We ran DFT (PBE) on a neutral N interstitial in TiGa3N4 (space group Pm-3m) (32-atom cell) and found that its maximum host-atom displacement is 0.661 Å.

We ran DFT (PBE) on Pt2Pd4Si3 (space group Amm2) (remark: doubtful) and found that its mean density of states in a window of roughly ±0.4 eV centred on E$_F$ is 0.208 states/eV per atom.

When Si$_{i}$[0] in ordered ZrGe$_{0.5}$Si$_{0.5}$O$_4$ (space group I$\bar{4}$) (24 atoms per supercell, pure elements as reference) is calculated with DFT (PBEsol) (remark: doubtful: it includes the strain energy of another functional's geometry), the defect formation energy is 3.92 eV.

We ran PET-OMAD-S+D3(BJ) (machine-learned potential) on a 2D form of BiSbSe$_3$ (space group R3m) (3L) and found that its energy of cleavage is 0.68 J/m2.

When the CrCTe(100) surface (space group Pmn2$_1$) (5.1-Å-thick slab) is calculated with DFT (PBE), the average nearest-neighbor distance is 1.991 Å, the extent of the slab's atomic coordinates along the surface normal is 5.041 Å and the minimum interatomic distance is 1.905 Å.

When TiNbSi$_4$ (space group F222) is calculated with PET-MAD-S 1.6 (machine-learned potential), the lowest ω$_{opt}$(Γ) (< 0 if imaginary) is 199.4 cm⁻¹.

We ran AM05 on the FeCo$_3$(001) surface (space group C2/c) (4.0-Å-thick slab) (remark: doubtful: it includes the strain energy of another functional's geometry) and found that its surface formation energy is 2.78 J/m2.

We ran MS2 on Pb$_{Ca}$[0] in CaPbTi$_2$O$_6$ (space group P4mm) (40 atoms per supercell, pure elements as reference) (remark: doubtful: it includes the strain energy of another functional's geometry) and found that its defect formation energy is 4.19 eV.

When ordered Al$_{0.25}$Ga$_{0.75}$N (space group P3m1) is calculated with PBEsol0, the calculated largest energy gap near the Fermi level is 4.338 eV and the calculated energy gap between occupied and unoccupied states is 4.338 eV. When Al0.25Ga0.75N (alloy, P63mc) is measured, the band gap is 3.95 eV (film, 106 nm, 300 K, spectroscopic ellipsometry).

When the trigonal Te(0001) surface (7.9-Å-thick slab) is calculated with PBE+D3(BJ), the calculated band gap is 0.00 eV. As measured, bulk Te (P3121) has a band gap of 0.33 eV (298 K).

When the TiGeSi(010) surface (space group Fdd2) (8.6-Å-thick slab) is calculated with DFT (PBEsol), the average nearest-neighbor distance is 2.539 Å, the extent of the slab's atomic coordinates along the surface normal is 6.693 Å and the minimum interatomic distance is 2.514 Å.

When MnP (space group Pnma) is calculated with CHGNet 0.3.0 (machine-learned potential), the V/N is 11.9 Å³ per atom. Experimentally, it has a volume of 12.34 Å³/atom (diffraction).

We ran r2SCAN meta-GGA on Cl$_{O}$ (next to 2 Ge and 1 Sn) in ordered Ge$_{0.5}$Sn$_{0.5}$O$_2$ (space group Cmmm) (substitution level 1/16) and found that its calculated largest energy gap near the Fermi level is 1.004 eV and its calculated energy gap between occupied and unoccupied states is 0.000 eV.

We ran rev-vdW-DF2 on Ga$_{Al}$ (5-fold site) in BaAl$_4$ (space group I4/mmm) (1-in-20 doping, with +1.5% equibiaxial strain parallel to (001)) (remark: doubtful: it includes the strain energy of another functional's geometry) and found that its ΔE$_{sub}$ is -0.27 eV.

We ran r2SCAN meta-GGA on ZrS$_2$ (space group Pca2$_1$) and found that its conduction-band effective mass is 1.03 m_e.

When the Co$_2$NiAl(100) surface (space group I4/mmm) (7.1-Å-thick slab) is calculated with DFT (PBE), the surface formation energy is 2.19 J/m2.